Calculated properties

TiAl3-type VPd3 (+1.5% shear, axes [100] and [001]) was studied in MEAM (force field), where its elastic strain energy equals 1.017 meV/atom and its shear stress component equals 1.497 GPa. Within HSE06 hybrid DFT, Ti3Mn2Pd (#123) (remark: without LO-TO splitting) is found to have a highest optical phonon frequency at Γ of 386 1/cm. BaCdOSe (#186) was studied in SevenNet-0 (machine-learned potential), where its E_form equals -1.7 eV per atom. K2CaPbO4 (#10) was studied in GW (G0W0 from r²SCAN), where its calculated band gap Eg equals 2.8 eV. Within MS-B86bl, PbP2Te4 (#166) is found to have a hole effective mass (harmonic mean over directions) of 0.188 m_e. CaGaAsO (#186) was studied in r²SCAN+D3(BJ)-ATM, where its minimum optical phonon frequency ω_min at the Γ point (imaginary modes negative) equals 59.57 1/cm, its direction-averaged optical dielectric constant equals 6.884, its isotropically averaged refractive index n(λ → ∞) equals 2.624 and its birefringence n∥ − n⊥ relative to the optic axis equals -0.566. Ba2HfZrO6 (#225) was studied in HSE06 hybrid DFT, where its calculated band gap Eg equals 4.9 eV. Within GFN1-xTB (tight binding), NbMoS2Se2 (#187) (remark: doubtful: it relaxed to a cell whose proportions differ from the given one's by over 8%; without LO-TO splitting) is found to have a highest optical phonon frequency at Γ of 340 1/cm. Within HSE06 hybrid DFT, Mn2NiAl3 (#123) (remark: doubtful) is found to have an elastic tensor component C44 of 95.14 GPa, a ν (Hill average) of 0.180, a speed of sound (longitudinal, polycrystalline) of 6.353 km s⁻¹, a polycrystalline transverse sound velocity of 3.968 km s⁻¹ and a Debye temperature from elastic constants of 536.6 K. Within rVV10, ZrTiSe5S (#6) is found to have a DOS near EF (about ±0.4 eV) of 0.151 states/eV per atom, a G_VRH of 20.25 GPa, a VRH-averaged elastic modulus E of 51.36 GPa, a largest normal-mode wavenumber at the simulation cell's Brillouin-zone center of 401.4 1/cm, an energy relative to the composition-weighted average of ZrTiS6 and ZrTiSe6 in their Pm forms of 10.99 meV/atom and a ν (Hill average) of 0.268. Within OFR2, CrMo2Fe6Si3 (#71) is found to have a magnetic moment per atom of 0.5 μ_B/atom. Within r2SCAN meta-GGA, Sn4Pb (#87) (remark: doubtful) is found to have a DOS near EF (about ±0.4 eV) of 0.442 states/eV per atom. Sn4SSe2Te (P2/m) was studied in GGA-PBEsol, where its E_form equals -0.4 eV per atom. Within HSE06 hybrid DFT, InAlB2As4 (#25) (remark: doubtful: it includes the strain energy of another functional's geometry) is found to have an E_form of 0.0 eV per atom. ScAlN2 (#156) (under uniaxial strain of -2.25% in the [11-20] direction) was studied in GGA-PBEsol (remark: without LO-TO splitting), where its highest optical phonon frequency at Γ equals 672 1/cm. Within BLYP, Li2MnSnSe4 (#82) (biaxial ε∥ = +1.5%, (001) plane) is found to have a maximum site-projected spin moment of 4.202 Bohr magnetons. Within EAM (force field), TiCo2Pt (P4/mmm) (-2.25% biaxial strain in the (001) plane) (remark: doubtful: it relaxed to a cell whose proportions differ from the given one's by over 8%) is found to have a volume of 13 Å^3/atom. Within rigid-ion Morse (force field), SrCaAl4O8 (Pm) is found to have a bulk modulus B0 of 162 GPa. Within GGA-PBEsol, Mo3AsP2 (#155) is found to have a DOS near EF (about ±0.4 eV) of 0.427 states/eV per atom, a G_VRH of 131.9 GPa, a VRH-averaged elastic modulus E of 331.0 GPa, a largest normal-mode wavenumber at the simulation cell's Brillouin-zone center of 385.6 1/cm, an energy relative to the composition-weighted average of MoP and MoAs in their P-6m2 forms of 19.02 meV/atom and a ν (Hill average) of 0.255. CdZn3O4 (#115) was studied in SCAN0, where its calculated band gap Eg equals 2.7 eV. Experimentally, CdZn3O4 (alloy, P63mc) has a band gap of 2.46 eV (film, near-band-edge luminescence). Ba2LuPdO6 (Fm-3m) was studied in MACE-MPA-0 (machine-learned potential), where its speed of sound (longitudinal, polycrystalline) equals 5.278 km s⁻¹, its polycrystalline transverse sound velocity equals 2.946 km s⁻¹ and its Debye temperature from elastic constants equals 398.9 K. Mg2GeSe4 (Fd-3m) was studied in r2SCAN meta-GGA (remark: without LO-TO splitting), where its highest optical phonon frequency at Γ equals 317 1/cm. TiNbC (#109) was studied in HSE06 hybrid DFT, where its DOS near EF (about ±0.4 eV) equals 0.452 states/eV per atom. Within r²SCAN+D3(BJ), TaSiTe (P4/nmm) is found to have a volume of 21 Å^3/atom. Within r2SCAN meta-GGA, MgZn3Se4 (#38) is found to have an E_form of -0.9 eV per atom. Within r²SCAN+SOC, Ti2CN (#51) is found to have a volume of 10 Å^3/atom. 10H-SiC (P3m1) (-0.5% biaxial strain in the (10-10) plane) was studied in optB86b-vdW, where its calculated band gap Eg equals 2.0 eV. Measurements on unstrained SiC (6H) find a band gap of 3.03 eV (indirect; same value listed for 0 K and room temperature). Within HSE06+D3(BJ), LiSeO3F (C2/m) is found to have an electron band mass of 0.74 m_e. Within HSEsol, Pb4CdS3Se2 (I4mm) is found to have a calculated minimum direct energy gap of 0.856 eV. Co3CuAl2 (#99) (biaxial ε∥ = -3%, (001) plane) was studied in optB88-vdW, where its volume equals 12 Å^3/atom. Within HSE06 hybrid DFT, TiTaCr4 (#216) (biaxial ε∥ = +2%, (110) plane) is found to have a DOS near EF (about ±0.2 eV) of 0.411 states/eV per atom, an elastic strain energy of 11.17 meV/atom and an average in-plane stress (σxx + σyy)/2 (tensile > 0) of 6.786 GPa. Within r2SCAN meta-GGA, CaPt3Cu2 (#191) (at the lattice parameters of BaPt3Cu2) is found to have a ħω_p (directional average) of 3.872 eV, an in-plane Drude plasma frequency of 3.833 eV, a c-axis unscreened plasma energy of 3.948 eV, a ⟨ρλ⟩ (orientational average) of 16.82 10⁻¹⁶ Ω m², a resistivity–mean free path product in the basal plane of 16.47 10⁻¹⁶ Ω m² and a ρ0λ along c of 17.58 10⁻¹⁶ Ω m².